First-principles data

InGaAsSb [Pmm2], neutral As interstitial, 24-atom cell by r²SCAN+D3(BJ)-ATM -> computed gap between filled and empty levels 0.000 eV
MgYNiCu [F-43m, cubic] by DFT-LDA -> density of states within about 0.4 eV of the Fermi level 0.665 states/eV per atom
W4Cr9 [R-3m, rhombohedral] by r²SCAN-L -> density of states within about 0.4 eV of the Fermi level 1.114 states/eV per atom
ordered AgCl0.5Br0.5 (100) [Fmm2, orthorhombic], film thickness 11.2 Å by r2SCAN meta-GGA -> electron affinity 4.3 eV
CdHg3Se2Te2 [R3m], (11-20) surface, 4.5 Å film by DFT-LDA -> electron affinity 4.0 eV
ScOBr [Pmmn, orthorhombic] by HSE06+D3(BJ) -> computed smallest direct gap 4.902 eV
SrZn2Al5 [Immm, orthorhombic] by DFT (PBEsol) -> elastic Debye temperature 399.1 K
TiPtSTe3 [P3m1, trigonal], neutral antisite platinum on the titanium sublattice (Pt(Ti)), 24-atom supercell, referenced to the pure elements by HSE06+D3(BJ) (remark: doubtful: it includes the strain energy of another functional's geometry) -> formation energy 2.4 eV
Y3RhAl3Sn2 (10-10) [P-62m, hexagonal], film thickness 12.4 Å by r2SCAN meta-GGA -> surface energy 1.1 J/m2
Hf2MoZn2 [Cmmm, orthorhombic], molybdenum-site titanium (Ti(Mo)), substitution level 1/7 by r2SCAN meta-GGA -> lattice constant a 3.741 Å, lattice constant b 14.30 Å, lattice constant c 3.311 Å, mean distance from the doped site to its 10 nearest neighbours 2.972 Å, change in volume per atom 0.084 %
Tl3CoCl5 [I4/mcm, tetragonal], neutral native thallium interstitial (Tl(i)), 36-atom host supercell by HSE06 hybrid DFT -> computed widest gap near the Fermi level 0.684 eV, computed gap between filled and empty levels 0.380 eV, net spin moment of the cell 11 μB, largest spin moment on one atom 2.634 μB
cubic SrTiO3 by r²SCAN+rVV10 -> computed widest gap near the Fermi level 2.271 eV, computed gap between filled and empty levels 2.271 eV [experimental value: band gap 3.3 eV (perovskite)]